Simulation summary

Compound; Space group; System; Theory; Remark; Result; measured
Pb3SnTi2O9; P4mm; -; r2SCAN; -; cell volume per atom 13.5 Å^3/atom; -
MnFeZn4; P4/mmm; +0.8% uniaxial strain along [100]; BLYP; -; magnetic moment per atom 0.86 μB/atom; -
Cu2ZnSnSe3Te; Cm; +2.4% biaxial strain in the (001) plane, other dimensions held; PBEsol; without LO-TO splitting; top zone-centre optical mode 201 1/cm; -
rhombohedral BiAlO3; -; +2.4% biaxial strain in the (11-20) plane; optB88-vdW; -; "total energy per atom referenced to zero strain 10.17 meV/atom; mean biaxial stress (tension positive) 5.603 GPa"; -
SeS2 (selenium disulfide); C2; +1.5% uniaxial strain along [010]; rev-vdW-DF2; doubtful: it relaxed to a cell whose proportions differ from the given one's by over 8%; "total energy per atom referenced to zero strain 0.171 meV/atom; uniaxial normal stress (compression negative) 0.166 GPa"; -
KRbTl2O2; Cm; -2.4% biaxial strain in the (010) plane, other dimensions held; r2SCAN; -; static dielectric constant 9.4; -
BaTi2As2O; P4/mmm; -; r2SCAN; -; calculated E_gap 0.00 eV; -
NaNiO2 (sodium nickel oxide); P21/c; +3% shear strain between [100] and [010]; HSE06; -; "maximum spin magnetic moment on a single atom 0.894 Bohr magnetons; total energy per atom referenced to zero strain 1.701 meV/atom; σ_shear 1.880 GPa"; unstrained NaNiO2 (monoclinic Jahn-Teller distorted layered structure, C2/m): ordered moment = 1 μB (powder, for Ni, neutron diffraction)